Computed values

Compound; Symmetry; System; Functional; Remark; Result; lab value
tetragonal uranium diantimonide (USb2); P4/nmm; -; DFT-HSE06; "not the ground state; doubtful: it includes the strain energy of another functional's geometry"; heat of formation -0.72 eV/atom; formation enthalpy = -173.6 kJ/mol, or -0.5997 eV/atom (298.15 K, direct reaction calorimetry)
orthorhombic chromium ditelluride (CrTe2); Pnnm; -; OFR2; not the ground state; total magnetic moment per atom 0.00 μB per atom; CrTe2 (P-3m1): saturation moment per atom = 0.5667 μB
trigonal La2S2Te; P-3m1; -; DFT-PBEsol; -; heat of formation -2.04 eV/atom; -
tetragonal CsF8RbV2; P4/nmm; -; PBE+U; -; largest atomic spin magnetic moment 1.890 μ_B; -
trigonal C2Pb2TiZr3; P3m1; -; optB88-vdW; -; volume per atom 18.0 Å³/atom; -
rhombohedral Ag2F3LiMoO3; R3; -; PET-OMat-S (machine-learned potential); -; "G_VRH 6.18 GPa; VRH Young's modulus 17.90 GPa; C11 71.09 GPa; C12 41.03 GPa; C13 50.09 GPa; C33 92.83 GPa"; -
tetragonal GaLuSn2; P4/nmm; -; HISS; -; lowest zone-center optical phonon frequency (negative if imaginary) 29.29 cm⁻¹; -
tetragonal Ga8Pb; I4/mmm; at the lattice parameters of Al8Pb; DFT-HSE06; -; theoretical E_g 0.00 eV; -